Calculated properties

compound, space group, system, theory, volume [Å³/atom], measured
tantalum(V) oxide (Ta₂O₅), Pmmn, -, DFT (PBEsol), 13.8, Ta2O5 (Pmmm): volume = 12.73 Å³/atom (diffraction)
gallium(III) phosphide (GaP), R3̄m, -, GFN1-xTB (tight binding), 23.6, GaP (F-43m): volume = 20.24 Å³/atom (diffraction)
BeHg₂ZnTe₄, Pmm2, -, DFT (PBEsol), 29.5, -
NbW₃S₈, P6̄m2, "(0001) biaxial strain, ε = -2%", DFT-LDA, 16.6, -
ReAg, Pm3̄m, -, r2SCAN+rVV10, 15.4, -
In5P4As, I-4m2, -, PET-OMAD-S (machine-learned potential), 26.0, -
In4O4SeS, P-6m2, -0.5% biaxial strain in the (0001) plane, DFT (PBEsol), 15.0, -
barium calcium tungstate (Ba₂CaWO₆), I4/m, -, DFT (PBEsol), 14.7, volume = 14.76 Å³/atom (diffraction)
ordered ZnS₀.₄Se₀.₂Te₀.₄, R3m, -, DFT-LDA, 22.4, -
Cs2RbCrF7, Cmmm, -, PBE+U, 20.4, -
ordered AlP₀.₅As₀.₅, R3m, "(0001) biaxial strain, ε = -0.5%", PET-OMat-S (machine-learned potential), 22.0, -
alpha-SnO, P4/nmm, -1.5% biaxial strain in the (001) plane, r2SCAN+rVV10, 16.6, "unstrained SnO (P4/nmm): volume = 18.13 Å³/atom (296 K, diffraction)"